Crystal & Space group & System & Method & Remark & Result & observed \\
\hline
Mo$_3$Pt & Pm$\bar{3}$m, no. 221 & - & PBE & - & density of states within about 0.2 eV of the Fermi energy 0.855 states/eV per atom & - \\
WHfSTe3 & P-3m1 & - & SevenNet-l3i5 (machine-learned potential) & doubtful: it includes the strain energy of another functional's geometry & formation enthalpy -0.60 eV per atom & - \\
ScNbS4 & I-4 & - & PBEsol & - & electron effective mass m* 1.55 m_e & - \\
PbZn$_4$Se$_5$ & Imm2, no. 44 & - & vdW-DF2 & doubtful & hole conductivity effective mass (directional harmonic mean) 1.151 m_e & - \\
Ni$_5$AgSn$_2$ & Amm2, no. 38 & at a pressure of 5 GPa & PBEsol & - & unit cell dimension a 4.264 Å; lattice constant b 5.392 Å; unit-cell edge length c 9.017 Å; density 10.23 g/cc; mean distance to the closest neighbouring atom 2.547 Å & - \\
CoPd$_3$Si$_8$ & R$\bar{3}$m, no. 166 & - & BLYP & doubtful: it includes the strain energy of another functional's geometry & formation enthalpy -0.03 eV per atom & - \\
SiGeO$_4$ & I$\bar{4}$m2, no. 119 & - & revTPSS & doubtful: it includes the strain energy of another functional's geometry & formation enthalpy -2.11 eV per atom & - \\
YInP$_2$ & P4/mmm, no. 123 & - & PBEsol & - & formation enthalpy -0.75 eV per atom & - \\
BaAg2ZrTe4 & Cmm2 & - & HSE06@PBE & - & theoretical lowest direct bandgap 2.480 eV & - \\
TaNbSb$_2$ & P1, no. 1 & 56% unlike-species pairs, P1 ordering & PET-OMAD-S (machine-learned potential) & - & volume 20.7 Å³ per atom & - \\
CdZnGa4O8 & F-43m & - & PBEsol & - & static relative permittivity 11.6 & - \\
TaSiGe$_2$ & R3m, no. 160 & - & PBEsol & - & density 6.520 g/cc; mean distance to the closest neighbouring atom 2.429 Å; unit cell dimension a 3.829 Å; unit-cell edge length c 21.32 Å; mean distance between the tantalum site and the 4 closest atoms 2.538 Å & - \\
SrCa$_6$Cd & P4/mmm, no. 123 & ε$_{biax}$ = +0.8% in the (001) plane & PBEsol & - & density of states within about 0.2 eV of the Fermi energy 1.033 states/eV per atom; E$_{strain}$ 0.121 meV per atom; average of the two in-plane principal stresses (tension taken as positive) 0.119 GPa & - \\
Zn$_2$SeTe & P3m1, no. 156 & - & PBEsol+U & - & volume 25.3 Å³ per atom & - \\
Al$_2$SeS & R3m, no. 160 & at a pressure of 3 GPa & PBE+D3(BJ) & - & volume 21.2 Å³ per atom & - \\
ZrPtSi & F$\bar{4}$3m, no. 216 & ε$_{biax}$ = -0.5% in the (001) plane & PET-MAD-S 1.6+D3(BJ) (machine-learned potential) & - & lowest zone-center optical phonon frequency (negative if imaginary) 223.1 cm-1 & - \\
GaN & - & ε$_{biax}$ = +2.4% in the (11$\bar{2}$0) plane & PET-MAD-S 1.6+D3(BJ) (machine-learned potential) & - & volume 11.7 Å³ per atom & unstrained GaN (P63mc): volume 11.52 Å³/atom (diffraction) \\
BaSc$_2$TiO$_6$ & R32, no. 155 & - & PBEsol & - & volume 13.1 Å³ per atom & - \\
MoRu$_2$Al & Fm$\bar{3}$m, no. 225 & - & PBEsol & - & density of states within about 0.2 eV of the Fermi energy 0.903 states/eV per atom; average v$_F$ 2.510 10⁵ m/s & - \\
Ga$_3$AlSb$_2$As$_2$ & P$\bar{4}$m2, no. 115 & - & PBEsol & - & bulk modulus B 59 GPa & - \\
Y2Sc2InN5 & R3m & -2.25% uniaxial strain along [0001] & PBEsol & - & volume 12.5 Å³ per atom & - \\
calcite-type GaBO3 & R-3c & -2.4% biaxial strain in the (0001) plane & r²SCAN & - & electron effective mass m* 0.62 m_e & - \\
W2Se3Te & P3m1 & -3% uniaxial strain along [11-20] & HSE06@PBE & - & theoretical lowest direct bandgap 1.881 eV & - \\
GaAlN$_2$ & P3m1, no. 156 & ε$_{biax}$ = -1.2% in the (0001) plane & PBE & - & strain perpendicular to the (0001) plane 0.569 % & - \\
Ga$_2$TeSe & - & 2D form & HSE06@PBE & doubtful & CBM depth below vacuum 3.93 eV & - \\
Hf$_2$Zr$_3$O$_{10}$ & I4/mmm, no. 139 & ε$_{biax}$ = +1.5% in the (001) plane & PBE & - & strain perpendicular to the (001) plane -0.501 % & - \\
MoS$_2$ & - & 2D form, biaxial in-plane strain ε = +1.2% & revPBE & - & theoretical electronic band gap 1.38 eV & - \\
Ag2Cu2Al & R3m & -1.6% biaxial strain in the (0001) plane & PBEsol & - & density of states within about 0.2 eV of the Fermi energy 0.287 states/eV per atom; E$_{strain}$ 5.609 meV per atom; average of the two in-plane principal stresses (tension taken as positive) -3.978 GPa & - \\
AgInSe$_2$ & P3m1, no. 156 & - & LDA & doubtful & average v$_F$ 2.180 10⁵ m/s & - \\
rutile SnO2 & P42/mnm & +3% uniaxial strain along [001] & r²SCAN & - & volume 12.3 Å³ per atom & unstrained SnO2 (P42/mnm): volume 11.92 Å³/atom (diffraction) \\
Mg$_4$CuSe$_5$ & I4/mmm, no. 139 & ε$_{biax}$ = +0.75% in the (001) plane & PET-OMat-S (machine-learned potential) & - & volume 20.4 Å³ per atom & - \\
BaCaSn$_2$O$_6$ & Amm2, no. 38 & - & r²SCAN & - & lowest zone-center optical phonon frequency (negative if imaginary) -78.26 cm-1; mean high-frequency relative permittivity 4.044; orientationally averaged refractive index in the long-wavelength limit 2.011 & - \\